Compound	Symmetry	Case	expt.	Theory	Remark	Result
ScInAl2As4	P3m1	-	-	LDA	-	lattice constant a 4.102 Å; lattice constant c 27.27 Å
ordered MgGe0.5Si0.5O3	R3	neutral Si on the Mg site (Si_Mg) (site 2 of 2), 40-site supercell	-	PBEsol0	doubtful	computed widest gap near the Fermi level 3.787 eV
CdHgZnTe3	Imm2	(100) facet, 6.7 Å thick film	-	PET-OMAD-S+D3(BJ) (machine-learned potential)	-	surface energy 0.48 J/m2
ordered Sn0.5Ge0.25Si0.25O2	Cmmm	neutral H in an interstitial position (H_i), 24-site supercell	-	PBE	-	computed widest gap near the Fermi level 1.572 eV; computed gap between filled and empty levels 0.000 eV
fcc Cu	-	-	volume = 11.81 Å³/atom (diffraction)	PBEsol	-	volume 11.4 Å³/atom
chalcopyrite AgInSe2	I-42d	(110) surface, 8.8 Å film	-	PET-MAD-S 1.6+D3(BJ) (machine-learned potential)	-	surface energy 0.46 J/m2
Pd2SiGe	Pmc21	Al substituting for Si, 1 in 8	-	PBEsol	-	density of states within about 0.4 eV of the Fermi level 0.263 states/eV per atom
vacancy-ordered double perovskite Rb2SnBr6	Fm-3m	-	a = 10.58 Å (K2PtCl6 type)	r2SCAN	-	lattice constant a 10.75 Å; density 4.114 g/cm³; mean distance to the nearest neighbour 2.884 Å; shortest distance between two atoms 2.622 Å
ordered NbAs0.5P0.5	Imm2	(010) facet, 3.4 Å thick film	-	optB88-vdW	-	electron affinity 5.03 eV
MgHgZnTe3	P3m1	-	-	PBEsol	-	computed band gap 0.43 eV
B2 CoFe	Pm-3m	(110) facet, 4.0 Å thick film	-	PBE	-	work function 4.76 eV
FeAl	Pm-3m	Si substituting for Al, 1 in 16	-	PBEsol	-	density of states within about 0.4 eV of the Fermi level 1.043 states/eV per atom; spin polarisation near the Fermi level -53.70 %; net spin moment of the cell 9.777 μB; largest spin moment on one atom 0.981 μB
Nb4C5	I4/m	-	-	PBE	-	density 6.556 g/cm³; mean distance to the nearest neighbour 2.162 Å; lattice constant a 7.050 Å; lattice constant c 4.400 Å; mean distance from C to its 4 nearest neighbours 2.200 Å
Mg2AgCuAs2	P-4m2	Pb replacing As (Pb_As), 1 in every 8 substituted	-	AM05	-	density of states within about 0.4 eV of the Fermi level 0.162 states/eV per atom
Co2CuAg	Pmm2	-	-	WC	doubtful: it includes the strain energy of another functional's geometry	energy of mixing from CoAg and CoCu in the P-6m2 structure 31.91 meV/atom
Ti4CdAlC2	P-6m2	neutral Al-site vacancy (V_Al), 32-site supercell	-	PBE	-	density of states within about 0.4 eV of the Fermi level 0.622 states/eV per atom
ordered W0.5Mo0.5N	Pmm2	S replacing N (S_N) (next to 4 Mo and 2 W), doped with 12.5% sulfur	-	AM05	-	density of states within about 0.4 eV of the Fermi level 0.549 states/eV per atom
Mo3Sn	-	slab model of the (0001) surface, slab thickness of about 9 Å	-	PBEsol	-	lattice constant a 5.700 Å; mean distance to the nearest neighbour 2.659 Å; height between the outermost atoms 7.628 Å
RuNiAl2	Fm-3m	neutral Al on the Ru site (Al_Ru), 32-site supercell	-	r2SCAN+rVV10	-	density of states within about 0.4 eV of the Fermi level 0.377 states/eV per atom
Lu2Si2O7	C2/m	(110) facet, 5.3 Å thick film	-	revPBE	-	ionization energy 6.10 eV
WGeSi	Amm2	Ga replacing Ge (Ga_Ge) (next to 5 Ge and 5 W), 1 in every 8 substituted	-	vdW-DF-cx	-	density of states within about 0.4 eV of the Fermi level 0.217 states/eV per atom
NaIO2F2	Cmcm	Cd replacing Na (Cd_Na), 1 in every 4 substituted	-	WC	doubtful	net spin moment of the cell 0.333 μB; largest spin moment on one atom 0.060 μB
WSeTe	-	neutral Te-site vacancy (V_Te) in a sheet, 36-site supercell	-	HSE06	-	computed widest gap near the Fermi level 1.614 eV; computed gap between filled and empty levels 1.614 eV
Ta8CoNi3	P422	-	-	PET-OMat-S (machine-learned potential)	-	shear modulus (Hill average) 71.72 GPa; Young's modulus (Hill average) 192.8 GPa; highest zone-centre vibration of the computed cell 329.8 cm⁻¹; energy of mixing from Ta2Co and Ta2Ni in the I4/mcm structure -0.531 meV/atom; Poisson's ratio (Hill average) 0.344; longitudinal speed of sound in a polycrystal 4.492 km/s
Ag3Cd	P6_3/mmc	(0001) facet, 4.8 Å thick film	-	WC	doubtful: it includes the strain energy of another functional's geometry	surface energy 0.87 J/m2
Pt2Ni3	C2/m	(100) facet, 7.5 Å thick film	-	PBEsol	-	density of states within about 0.2 eV of the Fermi level 1.719 states/eV per atom; spin polarisation near the Fermi level -72.86 %; largest spin moment on one atom 0.856 μB
Cd6S3TeSe2	P31m	-	-	HSE03	doubtful: it includes the strain energy of another functional's geometry	energy of mixing from Cd2SSe and Cd2STe in the P3m1 structure -0.436 meV/atom
Li3Pb	Fm-3m	In replacing Pb (In_Pb), 1 in every 8 substituted	-	PBEsol	-	lattice constant a 6.602 Å; mean distance from the doped site to its 8 nearest neighbours 2.884 Å; change in volume per atom -0.141 %
Mg2SiO4	P-3m1	-	-	PBEsol	-	lattice constant a 5.947 Å; lattice constant c 4.791 Å
α-Ta2C	P-3m1	(10-10) facet, 10.7 Å thick film	-	r2SCAN	-	work function 3.67 eV
ordered W0.5Mo0.5S1.25Se0.75	Cm	freestanding sheet, 1 layer thick	-	HSE06@PBE	-	computed band gap 2.17 eV
ordered Hf0.5Zr0.5SeTe	P2/m	-	-	r2SCAN+D3(BJ)	-	density of states within about 0.2 eV of the Fermi level 0.082 states/eV per atom